Calculated properties

| Crystal | Space group | System | experimental value | Theory | Remark | Result |
|---|---|---|---|---|---|---|
| Sr₂PtNi₃Ge₄ | P-4m2 | - | - | r2SCAN | - | lattice constant a 4.209 Å; lattice constant c 10.03 Å |
| Ga₂Al₂PAs₃ | Pmm2 | - | - | r2SCAN | - | lattice constant a 3.978 Å; lattice constant b 7.956 Å; lattice constant c 5.611 Å |
| Mn₂Fe₂Co₃Ni₉ | Pmm2 | gold substitutional on nickel (site 7 of 9), 5.56% Au substitution | - | r2SCAN | - | lattice constant a 3.572 Å; lattice constant b 3.573 Å; lattice constant c 14.23 Å; mean distance from the doped site to its 12 nearest neighbours 2.576 Å; change in volume per atom 2.530 % |
| MgBi₂Te₄ | - | zirconium substitutional on bismuth in a sheet, substituted fraction x = 1/8 | - | r2SCAN | - | lattice constant a 4.348 Å; height between the outermost atoms 10.97 Å; mean distance from the doped site to its 6 nearest neighbours 2.984 Å; change in area per atom -0.785 % |
| KLi₂F₃ | I4/mmm | - | - | r2SCAN | - | lattice constant a 3.760 Å; lattice constant c 9.639 Å |
| spinel Mg₂VO₄ | - | sodium substitutional on magnesium, substituted fraction x = 1/8 | - | PBEsol | - | lattice constant a 8.363 Å; mean distance from the doped site to its 6 nearest neighbours 2.224 Å; change in volume per atom 1.264 % |
| D019 Fe₃Ga | - | - | - | PBEsol | - | lattice constant a 5.093 Å; lattice constant c 4.110 Å; density 8.533 g/cm³; mean distance to the nearest neighbour 2.469 Å; shortest distance between two atoms 2.443 Å |
| TlSe-type In₀.₅Ga₀.₅Te | - | calcium substitutional on indium, substituted fraction x = 1/8 | - | r2SCAN | - | lattice constant a 8.485 Å; lattice constant c 6.785 Å; mean distance from the doped site to its 10 nearest neighbours 3.535 Å; change in volume per atom -1.394 % |
| ordered GaP₀.₅As₀.₅ | Cm | biaxially strained by +2% in the (010) plane ({110} in cubic notation) | - | PBEsol | - | lattice constant a 13.26 Å; lattice constant b 3.884 Å; lattice constant c 6.930 Å |
| L12 FePd₃ | Pm-3m | rhenium substitutional on palladium, substituted fraction x = 1/24 | - | PBEsol | doubtful | lattice constant a 3.823 Å; mean distance from the doped site to its 12 nearest neighbours 2.676 Å; change in volume per atom -0.265 % |
| YInSe₃ | R3c | - | - | HSE06 | - | lattice constant a 7.080 Å; lattice constant c 18.87 Å |
| Ru2Co2PtAl5 | P4mm | - | - | r2SCAN | - | lattice constant a 2.964 Å; lattice constant c 14.51 Å |
| LiTiP₂O₇ | P2₁ | - | - | r2SCAN | - | lattice constant a 4.917 Å; lattice constant b 8.206 Å; lattice constant c 7.005 Å |
| Ni2As | Fm-3m | - | - | r2SCAN | - | lattice constant a 5.421 Å; density 8.019 g/cm³; mean distance to the nearest neighbour 2.347 Å; shortest distance between two atoms 2.347 Å |
| SrNi₂Si | Pmmn | - | a = 4.03, b = 6.512, c = 5.684 Å (X-ray diffraction, on the paper's own axes) | r2SCAN | - | lattice constant a 3.992 Å; lattice constant b 6.480 Å; lattice constant c 5.674 Å |
| Gd3GaO | Pm-3m | - | - | PBEsol | - | lattice constant a 4.700 Å; density 8.916 g/cm³; mean distance to the nearest neighbour 2.545 Å; mean distance from Gd to its 2 nearest neighbours 2.350 Å |